{"formula": "La4MgOS6", "sg": "P63mc", "case": "Bi substituting for Mg, 1 in 4", "xc": "PBE", "a-axis lattice constant [Å]": 9.544, "c lattice constant [Å]": 6.946, "mean distance between the dopant and its 6 nearest neighbours [Å]": 2.894, "relative variation of the volume per atom [%]": 1.366}
{"formula": "Zr2TiSe6", "sg": "C2/m", "case": "La substituting for Zr, 1 in 6", "xc": "r2SCAN+D3(BJ)", "a-axis lattice constant [Å]": 13.72, "b-axis length [Å]": 3.785, "c lattice constant [Å]": 8.896, "mean distance between the dopant and its 6 nearest neighbours [Å]": 2.910, "relative variation of the volume per atom [%]": 2.514}
{"formula": "L12-ordered Au₃Cu", "case": "Pt dopant on a Cu site, 1-in-8 replacement", "xc": "PBEsol", "a-axis lattice constant [Å]": 3.983, "mean distance between the dopant and its 12 nearest neighbours [Å]": 2.848, "relative variation of the volume per atom [%]": 0.676}
{"formula": "BiSbSTe₂", "sg": "R3m, no. 160", "xc": "PBE+D3(BJ)", "a-axis lattice constant [Å]": 4.212, "c lattice constant [Å]": 28.84, "calculated density [g cm⁻³]": 6.949, "average distance from each atom to its closest neighbor [Å]": 2.944, "average interlayer spacing [Å]": 9.614}
{"formula": "ZrSn₃S₈", "sg": "R-3m, no. 166", "xc": "PBEsol", "a-axis lattice constant [Å]": 7.327, "c lattice constant [Å]": 17.90}
{"formula": "Si₂CGe", "sg": "P3m1, no. 156", "xc": "PBE", "a-axis lattice constant [Å]": 3.482, "c lattice constant [Å]": 17.84}
{"formula": "Hf₂ZrS₅Se", "sg": "P3m1, no. 156", "case": "Cl dopant on a Se site, 1-in-4 replacement", "xc": "r2SCAN+D3(BJ)", "a-axis lattice constant [Å]": 3.644, "c lattice constant [Å]": 17.74, "mean distance between the dopant and its 3 nearest neighbours [Å]": 2.643, "relative variation of the volume per atom [%]": -0.804}
{"formula": "ordered WS₀.₅Se₁.₅", "sg": "P3m1, no. 156", "case": "P dopant on a S site, 1-in-4 replacement", "xc": "PBE+D3(BJ)", "a-axis lattice constant [Å]": 3.256, "c lattice constant [Å]": 12.44, "mean distance between the dopant and its 3 nearest neighbours [Å]": 2.421, "relative variation of the volume per atom [%]": -0.679}
{"formula": "ScZrCo₄", "sg": "F-43m, no. 216", "xc": "PBEsol", "a-axis lattice constant [Å]": 6.767}
{"formula": "L12 Ag₃In", "experimental value": "a = 4.144 Å (diffraction)", "xc": "PBEsol", "a-axis lattice constant [Å]": 4.135, "calculated density [g cm⁻³]": 10.30, "average distance from each atom to its closest neighbor [Å]": 2.924, "minimum atomic pair distance r_min [Å]": 2.924}
{"formula": "α-cristobalite SiO2", "sg": "P43212", "experimental value": "a = 4.97, c = 6.93 Å (α-cristobalite, 298 K), density = 2.26 g/cm³ (cristobalite, X-ray density, phase in fly ash sintered at 1200 C, X-ray diffraction)", "xc": "PBEsol", "a-axis lattice constant [Å]": 5.046, "c lattice constant [Å]": 7.036, "calculated density [g cm⁻³]": 2.227, "average distance from each atom to its closest neighbor [Å]": 1.620, "minimum atomic pair distance r_min [Å]": 1.620}
{"formula": "MgZnGeO4", "sg": "C2/m", "case": "N substituting for O (site 1 of 3), 6.25% N", "xc": "PBE", "a-axis lattice constant [Å]": 10.39, "b-axis length [Å]": 6.165, "c lattice constant [Å]": 5.055, "mean distance between the dopant and the closest atom [Å]": 1.787, "relative variation of the volume per atom [%]": 0.336}
{"formula": "TiRuNiAl", "sg": "P4mm, no. 99", "xc": "PBE", "a-axis lattice constant [Å]": 3.073, "c lattice constant [Å]": 5.749, "calculated density [g cm⁻³]": 7.177, "average distance from each atom to its closest neighbor [Å]": 2.582, "minimum atomic pair distance r_min [Å]": 2.568}
{"formula": "LiZnPS₄", "sg": "I-4, no. 82", "case": "Si dopant on a P site, 1-in-5 replacement", "xc": "r²SCAN", "a-axis lattice constant [Å]": 5.739, "c lattice constant [Å]": 9.086, "mean distance between the dopant and its 4 nearest neighbours [Å]": 2.115, "relative variation of the volume per atom [%]": 0.551}
{"formula": "InGa2As2Sb", "sg": "Cm", "case": "under -1% of biaxial strain in the (001) plane (on the ordered crystal's own axes)", "xc": "PBEsol", "a-axis lattice constant [Å]": 7.291, "b-axis length [Å]": 12.54, "c lattice constant [Å]": 4.149}
{"formula": "CoAg", "sg": "R-3m, no. 166", "xc": "PBEsol", "a-axis lattice constant [Å]": 2.671, "c lattice constant [Å]": 13.33}